Calculated properties

## InSc3Y2N6 (space group Cm), neutral N self-interstitial, 24-atom cell, from the pure elements
BLYP results
remark: doubtful: it includes the strain energy of another functional's geometry
defect formation energy: 3.35 eV

## Rb2Pd3Se4 (space group Fddd), (010) surface, 5.5 Å film
DFT-PBEsol results
surface energy: 0.72 J/m2

## zinc-blende ZnSe (space group F-43m), (110) surface, 15.9 Å film
PBE+D3 results
ionization energy: 5.85 eV
observed: ionisation energy = 6.82 eV ((110) face, photothreshold)

## Al2InYSc2N6 (space group P1)
DFT-HSE06 results
calculated widest gap near the Fermi level: 3.487 eV
calculated gap between filled and empty levels: 3.487 eV

## willemite-II Si3N4 (space group I-43d), V substituting for Si, 1 in 12
DFT-PBE results
net spin moment of the cell: 0.999 μB
largest spin moment on one atom: 0.933 μB

## MoTiSe2Te2 (space group P3m1), Br on the Te site (next to 3 Ti), 1 in 8
rev-vdW-DF2 results
lattice constant a: 3.480 Å
lattice constant c: 13.39 Å
mean distance from the doped site to its 3 nearest neighbours: 2.655 Å
change in volume per atom: -0.756 %

## AlBN2 (space group P3m1)
DFT-PBEsol results
static permittivity: 10.3

## orthorhombic BaBr2 (space group Pnma), neutral Ba vacancy, 24-atom cell, Br-rich
TPSS results
remark: doubtful: it includes the strain energy of another functional's geometry
defect formation energy: 0.71 eV

## In3Sc2YN6 (space group C2/m), (100) surface, 20.9 Å film
DFT-r2SCAN results
calculated band gap: 1.77 eV

## PtSc2Li (space group Fm-3m), (110) surface, 6.9 Å film
DFT (LDA) results
calculated band gap: 0.00 eV

## SnF2 (space group P41212), Ge on the Sn site, 1 in 8
PBE0@PBE results
calculated widest gap near the Fermi level: 4.961 eV
calculated gap between filled and empty levels: 4.961 eV

## Ir2RuWO8 (space group Cmmm), neutral C at an interstitial site, 24-atom cell
optB88-vdW results
density of states within about 0.4 eV of the Fermi level: 0.308 states/eV per atom

## WC-type MoN, (11-20) surface, 7.1 Å film
SevenNet-l3i5 (machine-learned potential) results
surface energy: 1.71 J/m2

## Nb2ScLaO8 (space group Cm)
DFT-r2SCAN results
remark: doubtful
mean electron mass: 1.47 m_e

## CuO (space group P42/mmc), neutral Cu vacancy, 32-atom cell
DFT-PBE results
density of states within about 0.4 eV of the Fermi level: 0.548 states/eV per atom

## WTaS2Se2 (space group P-6m2), neutral missing Se atom, 24-atom cell, from the pure elements
r²SCAN+D3(BJ) results
defect formation energy: 3.37 eV

## Ga2Te5 (space group I4/m), (100) surface, 11.8 Å film
DFT-PBE results
ionization energy: 5.16 eV

## MnCrTe2 (space group P4/mmm)
DFT-PBE results
lattice constant a: 4.046 Å
lattice constant c: 5.727 Å
density: 6.414 g/cm³
mean distance to the nearest neighbour: 2.861 Å
shortest distance between two atoms: 2.861 Å

## B3 ZrC
PET-OMAD-S (machine-learned potential) results
volume: 16.1 Å³/atom
observed: ZrC (Fm-3m): volume = 12.98 Å³/atom (298 K, diffraction)

## ordered Cd0.5Hg0.5Se (space group R3m), neutral Cd-on-Hg antisite defect, 28-atom cell, from the pure elements
WC results
remark: doubtful: it includes the strain energy of another functional's geometry
defect formation energy: -0.54 eV

## Zn2CdMgO4 (space group P3m1), (11-20) surface, 6.6 Å film
DFT-PBEsol results
mean distance to the nearest neighbour: 1.936 Å
distance between the film's outermost nuclei: 5.591 Å
shortest distance between two atoms: 1.850 Å

## Zn5SeTe4 (space group R3m), (11-20) surface, 8.5 Å film
DFT-r2SCAN results
surface energy: 0.30 J/m2

## Sn3Cu2Au (space group C2/m), (110) surface, 12.4 Å film
DFT-PBEsol results
mean distance to the nearest neighbour: 2.608 Å
distance between the film's outermost nuclei: 11.41 Å
shortest distance between two atoms: 2.518 Å

## Al2Ga2SbAs3 (space group Cm)
PW91 results
remark: doubtful: it includes the strain energy of another functional's geometry
energy of formation: -0.36 eV/atom